{"compound": "AsGa₃InSb₃", "space_group": "P3m1", "method": "GGA-PBEsol", "B0 [GPa]": 51}
{"compound": "zirconium trisulfide (ZrS₃)", "space_group": "P2₁/m", "method": "PBE+D3(BJ)", "B0 [GPa]": 43}
{"compound": "C₄Ta₃W", "space_group": "R-3m", "method": "PET-MAD-S 1.6 (machine-learned potential)", "B0 [GPa]": 278}
{"compound": "CrMnO₆Sr₂", "space_group": "P4/mmm", "method": "PET-OMat-S (machine-learned potential)", "B0 [GPa]": 141}
{"compound": "half-Heusler YPdBi", "space_group": "F-43m", "method": "MACE-MPA-0 (machine-learned potential)", "B0 [GPa]": 75}
{"compound": "B1 chromium nitride", "observed": "bulk modulus 257 GPa (powder, 300 K, synchrotron X-ray diffraction in a large-volume press)", "method": "MACE-MPA-0 (machine-learned potential)", "remark": "not the ground state", "B0 [GPa]": 145}
{"compound": "Cd2HgS2Se", "space_group": "P3m1", "method": "GGA-PBE", "B0 [GPa]": 50}
{"compound": "BiPRu₄", "space_group": "P4mm", "method": "PET-OMat-S (machine-learned potential)", "B0 [GPa]": 147}
{"compound": "titanium nitride (TiN)", "system": "with the lattice vectors of ScN", "observed": "unstrained TiN (rock-salt, Fm-3m): bulk modulus 318 GPa", "method": "GGA-PBEsol", "B0 [GPa]": 129}
{"compound": "Al₄S₂SeTe", "space_group": "P3m1", "method": "PBE+D3(BJ)", "B0 [GPa]": 31}
{"compound": "AuInSn₂", "space_group": "P-3m1", "method": "PET-OMat-S (machine-learned potential)", "B0 [GPa]": 30}
{"compound": "tantalum (Ta)", "space_group": "Im-3m", "observed": "bulk modulus 200 GPa (300 K)", "method": "LAK", "B0 [GPa]": 193}